Calculated properties

| Compound | Space group | Theory | Remark | Formation energy [eV atom⁻¹] | measured |
|---|---|---|---|---|---|
| CsCl-type BrTl | - | vdW-DF-cx | - | -0.82 | formation enthalpy = -173 kJ/mol (CsCl type) |
| H3NaO6Se2 | #14 | vdW-DF-cx | - | -1.06 | formation enthalpy = -1316.6 kJ/mol (single crystal, 298.15 K, solution/reaction calorimetry) |
| WCl4 | C2/m | PET-OMat (a learned potential that was trained on PBE), at its own relaxed structure and not DFT's | in space group P-1 | -0.84 | formation enthalpy = -443 kJ/mol, or -0.918 eV/atom (298 K) |
| pyrochlore O7Ti2Y2 | - | PBEsol | - | -3.44 | formation enthalpy = -3870 kJ/mol (powder, 298.15 K, oxide melt solution calorimetry) |
| SrHfO3 | Pnma | optB86b-vdW | - | -3.58 | formation enthalpy = -3.697 eV/atom (298 K, Kubaschewski's thermochemical tables) |
| Cr2N | P-31m | MS2 | - | -0.36 | formation enthalpy = -30.5 kcal/mol (298 K) |
| hexagonal Pd2Si | - | MS2 | - | -0.65 | formation enthalpy = -240 kJ/mol (298 K) |
| tetragonal CeC2 | I4/mmm | revPBE | - | -0.16 | formation enthalpy = -76.21 kJ/mol (298 K, direct synthesis calorimetry) |